Simulation summary

cesium yttrium pyrophosphate [P2₁/c, No. 14], (110) facet, O-terminated, with CsO and Cs beneath, from the bulk band edges | HSE06 | ionization energy: 7.47 eV
La₃SbSe₆ [Cmc2₁, No. 36], (111) facet, Sb-terminated, with 2 Se beneath, from the bulk band edges | HSE06 | ionization energy: 5.33 eV
MgS₅Zn₄ [P3m1, No. 156], (11-20) facet, MgS5Zn4-terminated, with MgS5Zn4 beneath, from the bulk band edges | r2SCAN | ionization energy: 6.24 eV
Ga₃InN₄ [Cm, No. 8], (11-1) facet, InGaN₂-terminated, with Ga₂N₂ beneath, from the bulk band edges | HSE06 | ionization energy: 5.47 eV
Ga₄O₉Sr₃ [P-1, No. 2], (010) facet, Sr-terminated, with O beneath, from the bulk band edges | r2SCAN | ionization energy: 4.97 eV
YAlSe3 [Pm], (20-1) surface, ending in AlSe (out of AlSe2) over Se, from the bulk band edges | r²SCAN+rVV10 | ionization energy: 6.38 eV
huntite-type lanthanum iron borate, (11-23) facet, O-terminated, with 2 O and LaO beneath, from the bulk band edges | HSE06 | ionization energy: 7.47 eV
KTlO [C2/m], (100) surface, ending in K over Tl, from the bulk band edges | HSE06 | ionization energy: 3.83 eV
Hf₃O₈Zr [P-1, No. 2], (11-2) facet, terminated by 2 O, with 2 O and 2 O beneath, from the bulk band edges | r2SCAN | ionization energy: 7.18 eV
BaFe₄O₈Sr [P-31m, No. 162], (10-10) facet, BaSrO₂-terminated, with Fe₂O₃ beneath, from the bulk band edges | HSE06 | ionization energy: 5.58 eV
AsGeTe₃ [P-31m, No. 162], (10-12) facet, Te-terminated, with Te, GeAs, Te and Te beneath, from the bulk band edges | HSE06 | ionization energy: 4.93 eV
AlAs₃Sr₃ [Cmce, No. 64], (100) facet, terminated by 2 Sr, with 2 As beneath, from the bulk band edges | HSE06 | ionization energy: 3.74 eV
SrMoF6 [R-3], (0001) surface, ending in Sr over 3 F, from the bulk band edges | r²SCAN+U | ionization energy: 6.02 eV
Ba₃O₉Ta₂V [P-3m1, No. 164], (0001) facet, terminated by half a plane of V, with Ba beneath, from the bulk band edges | r²SCAN+U | ionization energy: 2.52 eV
CsO₁₂Se₂V₃ [P6₃, No. 173], (10-10) facet, terminated by 2 O, with O beneath, from the bulk band edges | HSE06 | ionization energy: 8.22 eV
AlIn₃Sb₄ [I-42m, No. 121], (110) facet, Sb-terminated, with 2 In beneath, from the bulk band edges | r²SCAN+rVV10 | ionization energy: 4.79 eV
NaO₆Sr₃Ta [R-3c, No. 167], (11-20) facet, terminated by 2 Sr, with 2 O beneath, from the bulk band edges | HSE06 | ionization energy: 4.60 eV
CuMgVO4 [Cmcm], (112) surface, ending in 2 O over O, from the bulk band edges | r2SCAN | ionization energy: 5.03 eV
cobalt orthogermanate [R-3m, No. 166], (01-12) facet, Ge-terminated, with Co₂O₄ beneath, from the bulk band edges | r²SCAN+U | ionization energy: 5.32 eV
BaS₄Sr₃ [P4/mmm, No. 123], (111) facet, SrS-terminated, with SrS and SrS beneath, from the bulk band edges | r²SCAN+rVV10 | ionization energy: 4.81 eV
Ba₂FeO₄ [P2₁/c, No. 14], (010) facet, BaO-terminated, with BaO beneath, from the bulk band edges | HSE06 | ionization energy: 4.57 eV
ClH₂O₂Tm [P2₁/m, No. 11], (10-1) facet, terminated by Cl (out of OCl), with Tm, O (out of OCl) and H beneath, from the bulk band edges | r²SCAN+rVV10 (remark: 4f levels left out) | ionization energy: 8.87 eV
ZnBe2Se3 [Cc], (101) surface, ending in Se over ZnBe2Se, from the bulk band edges | r2SCAN | ionization energy: 6.02 eV
Al₇GaO₁₂ [R-3, No. 148], (10-11) facet, terminated by 4 O, with 4 Al beneath, from the bulk band edges | HSE06 | ionization energy: 8.03 eV
tin(II) iodide [C2/m, No. 12], (100) facet, I-terminated, with Sn beneath, from the bulk band edges | HSE06 | ionization energy: 6.17 eV; vs measured: SnI2 (C2/m): ionisation energy 5.64 eV (film, UPS)
C₁₄H₁₄CuN₄O₈ [P-1, No. 2], (01-1) facet, H-terminated, with H (out of CH), C (out of CH), O, H (out of CH), CN, C (out of CH) and CH beneath, from the bulk band edges | HSE06 | ionization energy: 5.95 eV
C₁₀H₁₃O₁₁Pr [P-1, No. 2], (111) facet, H-terminated, with H₂O beneath, from the bulk band edges | r²SCAN+rVV10 (remark: 4f levels left out) | ionization energy: 6.64 eV
Ca₃CoIrO₆ [R-3c, No. 167], (01-12) facet, O-terminated, with CaCo beneath, from the bulk band edges | r2SCAN | ionization energy: 4.31 eV
BaO₈V₃ [P2₁/m, No. 11], (001) facet, O-terminated, with O and V beneath, from the bulk band edges | r²SCAN+U | ionization energy: 7.83 eV
manganese(II) arsenate [P2₁/c, No. 14], (011) facet, terminated by half a plane of O, with Mn, half a plane of O and As beneath, from the bulk band edges | HSE06 | ionization energy: 7.10 eV
Rb2LiGaF6 [R-3m], (01-12) surface, ending in Rb over F, from the bulk band edges | r2SCAN | ionization energy: 7.44 eV
AgLaO₄Ti [P4/nmm, No. 129], (100) facet, AgLaO4Ti-terminated, with AgLaO4Ti beneath, from the bulk band edges | HSE06 | ionization energy: 6.21 eV